Task: estimate the rev-vdW-DF2 result for SbGaSe<sub>2</sub>Te (R3m).
Answer: average volume per atom 26.0 Å³ per atom

Task: estimate the DFT (r2SCAN) result for Sr2LaTaO6 (C2/m) (-2% biaxial strain in the (001) plane).
Answer: average volume per atom 14.9 Å³ per atom

Task: estimate the r2SCAN+D3(BJ) result for Sn<sub>3</sub>SSe<sub>3</sub>Te<sub>2</sub> (P3m1).
Answer: average volume per atom 27.7 Å³ per atom

Q: What does hybrid DFT (HSE06) give for cubic KNbO<sub>3</sub> (under 16 GPa pressure)?
A: The average volume per atom is 11.8 Å³ per atom.
In the lab, KNbO3 (P4mm) at ambient pressure shows a volume of 12.98 Å³/atom (diffraction).

Task: estimate the DFT (PBEsol) result for Ga<sub>3</sub>B<sub>3</sub>P<sub>2</sub>Sb<sub>4</sub> (Cm).
Answer: average volume per atom 19.9 Å³ per atom

Q: What does DFT (PBEsol) give for Sc<sub>5</sub>AsO<sub>4</sub> (Immm)?
A: The average volume per atom is 12.7 Å³ per atom.

Task: estimate the DFT (r2SCAN) result for Mg2CdS2Te (Cmc21) (+4.5% biaxial strain in the (001) plane).
Answer: average volume per atom 27.7 Å³ per atom

Task: estimate the DFT (PBEsol) result for Al<sub>7</sub>P<sub>2</sub>As<sub>3</sub>Sb<sub>2</sub> (R3m).
Answer: average volume per atom 23.9 Å³ per atom

Q: What does DFT (PBEsol) give for SbNO (I2<sub>1</sub>2<sub>1</sub>2<sub>1</sub>)?
A: The average volume per atom is 20.0 Å³ per atom.

Task: estimate the DFT (r2SCAN) result for LaMnSb<sub>2</sub> (P4/nmm).
Answer: average volume per atom 26.7 Å³ per atom

Task: estimate the r2SCAN+SOC result for Y2Pt2In (P4/mbm) (-1.5% biaxial strain in the (001) plane).
Answer: average volume per atom 21.7 Å³ per atom

Q: What does PET-MAD-S 1.6 (machine-learned potential) give for MgAl2Nb6C3 (Cm) (Cm order with 33% unlike pairs)?
A: The average volume per atom is 14.9 Å³ per atom.

Q: What does DFT (PBEsol) give for MnNi<sub>7</sub> (P-6m2)?
A: The average volume per atom is 10.6 Å³ per atom.

Task: estimate the DFT (PBEsol) result for Zr2Au4Zn3 (C2/m).
Answer: average volume per atom 17.1 Å³ per atom

Q: What does DFT (r2SCAN) give for YAlTa2O8 (I-4)?
A: The average volume per atom is 10.8 Å³ per atom.

Q: What does PBEsol+D3(BJ) give for CsRbH<sub>2</sub> (P4/mmm) (+1.2% (110) biaxial strain)?
A: The average volume per atom is 23.1 Å³ per atom.

Q: What does CHGNet 0.3.0 (machine-learned potential) give for monoclinic YNbO<sub>4</sub> (-1.5% (010) biaxial strain)?
A: The average volume per atom is 12.6 Å³ per atom.
As measured, unstrained YNbO4 (C2/c) has a volume of 12.36 Å³/atom (diffraction).

Q: What does rigid-ion Morse (force field) give for MgAl<sub>2</sub>O<sub>4</sub> (R3m) (-3.6% uniaxial deformation along [11-20])?
A: The average volume per atom is 9.2 Å³ per atom.
Experiment gives unstrained MgAl2O4 (Fd-3m) a volume of 9.42 Å³/atom (diffraction).

Q: What does PET-OMat-S (machine-learned potential) give for Ta<sub>2</sub>W<sub>3</sub>Ru<sub>4</sub> (P-3m1)?
A: The average volume per atom is 15.8 Å³ per atom.

Task: estimate the PET-OMAD-S+D3(BJ) (machine-learned potential) result for C<sub>2</sub>N<sub>4</sub>O<sub>4</sub>S<sub>3</sub> (C2/c) (under 4.5 GPa pressure).
Answer: average volume per atom 12.0 Å³ per atom
In the lab, C2N4O4S3 (C2/c) at ambient pressure shows a volume of 15.61 Å³/atom (293 K, diffraction).

Task: estimate the DFT (PBEsol) result for HfZrCuNiSn<sub>4</sub> (Pmm2).
Answer: average volume per atom 19.2 Å³ per atom

Q: What does DFT (r2SCAN) give for NbRu<sub>2</sub>Al (Pm-3m)?
A: The average volume per atom is 14.6 Å³ per atom.
Experiment gives NbRu2Al (Fm-3m) a volume of 14.43 Å³/atom (diffraction).

Q: What does SCAN+rVV10 give for RbMnSe<sub>2</sub> (I-4m2)?
A: The average volume per atom is 27.7 Å³ per atom.

Task: estimate the DFT (PBEsol) result for HfTi<sub>2</sub>Ga<sub>4</sub> (Immm).
Answer: average volume per atom 16.1 Å³ per atom